| Formula | Symmetry | Case | Method | Remark | Result | experimental value |
|---|---|---|---|---|---|---|
| LaTaO4 | P-4m2 | - | r2SCAN | doubtful: it includes the strain energy of another functional's geometry | ΔE_f -3.20 eV atom⁻¹ | - |
| hexagonal beryllium | P6_3/mmc | at 12 gigapascals | PBEsol | - | softest optical mode frequency at q = 0 (negative if unstable) 505.3 cm-1 | - |
| orthorhombic TiGeSi | F222 | - | r2SCAN | - | atomic volume 14.9 Å³/atom | - |
| orthorhombic SnPbCsCl5 | Fmmm | - | MACE-MPA-0 (machine-learned potential) | - | atomic volume 33.4 Å³/atom | - |
| orthorhombic ditantalum pentoxide | Pmmn | uniaxial [010] strain of +1.5% | PBEsol | - | maximum first-shell bond length around tantalum 2.227 Å; average lateral strain -0.433 % | - |
| trigonal SnZnCu2O4 | P-3m1 | (0001) biaxial strain, ε = -0.8% | PBEsol | doubtful | net magnetization 0.07 μB per atom | - |
| BiVSi2S2 | P4mm | - | revTPSS | - | N(E) within ~0.2 eV of E_F 0.333 states/eV per atom; spin polarization ratio near the Fermi energy 35.01 %; largest local spin magnetic moment μ_spin 1.210 μ_B | - |
| cubic iridium monosilicide | Pm-3m | - | r2SCAN | doubtful: it includes the strain energy of another functional's geometry | structural energy difference relative to the Pnma form 521.2 meV/atom | - |
| hexagonal manganese ditelluride | P6_3/mmc | - | HSE06 | - | theoretical E_gap 0.00 eV | - |
| trigonal ordered MgS0.5Te0.5 | P3m1 | - | PBEsol | - | softest optical mode frequency at q = 0 (negative if unstable) 59.83 cm-1 | - |
| trigonal AlGaBN3 | P3m1 | - | optB88-vdW | doubtful: it includes the strain energy of another functional's geometry | ΔE_f -1.06 eV atom⁻¹ | - |
| Mn2ZrTiO6 | R3 | - | PBE | not the ground state; doubtful | hole conductivity effective mass (directional harmonic mean) 3.118 m0 | - |
| hexagonal Au2PtAg | P-6m2 | - | r2SCAN | - | ΔE_f -0.01 eV atom⁻¹ | - |
| monoclinic MoSSe | Cm | at 1.5 gigapascals | LDA | - | theoretical smallest direct gap 1.182 eV | - |
| monoclinic Mn2CdO3 | C2/m | ferromagnetic (010) planes stacked antiferromagnetically | PBEsol | - | net magnetization 0.00 μB per atom | - |
| trigonal MoNbN2 | P-3m1 | uniaxial [0001] strain of +2% | PBE | - | average lateral strain -0.456 % | - |
| double perovskite OsCaBa2O6 | - | (111) biaxial strain, ε = +0.5% | PBEsol | not the ground state | atomic volume 14.5 Å³/atom | unstrained OsCaBa2O6 (Fm-3m): volume 14.60 Å³/atom (diffraction) |
| BeO | P42/mnm | -2% biaxial strain in the (001) plane | PBEsol | - | ε(0) 6.7 | unstrained BeO (P63mc): static permittivity 6.5 (ceramic, at 1 MHz) |
| tetragonal SnNiAg2 | P4/nmm | (001) biaxial strain, ε_∥ = -4.5%, ε_⊥ = 0 | PET-OMAD-S (machine-learned potential) | - | ΔE vs. the undeformed cell 55.49 meV/atom; mean in-plane stress (negative in compression) -13.94 GPa | - |
| IrCoSi4 | P4/mmm | - | PET-OMat-S (machine-learned potential) | - | VRH shear modulus G 51.02 GPa; aggregate Young's modulus Y (VRH) 139.0 GPa; single-crystal elastic constant C11 242.2 GPa; single-crystal elastic constant C12 95.86 GPa; single-crystal elastic constant C13 155.1 GPa; single-crystal elastic constant C33 219.9 GPa | - |
| monoclinic NiCo2RuSi8 | C2/m | at 9 gigapascals | PBE | - | unit cell dimension a 12.65 Å; length of lattice vector b 3.756 Å; lattice parameter c 6.592 Å; D_calc 5.401 g/cm³; mean NN distance 2.289 Å; shortest Ni nearest-neighbour distance 2.300 Å | - |
| Ba3ZrSn2O9 | P4/mmm | - | r2SCAN | - | theoretical smallest direct gap 2.542 eV | - |
| monoclinic Ge2Si | C2/m | - | GFN1-xTB (tight binding) | - | theoretical E_gap 0.28 eV | - |
| In3Ga2AlSb6 | C222 | - | PET-OMAD-S (machine-learned potential) | - | θ_D from elastic constants 216.6 K | - |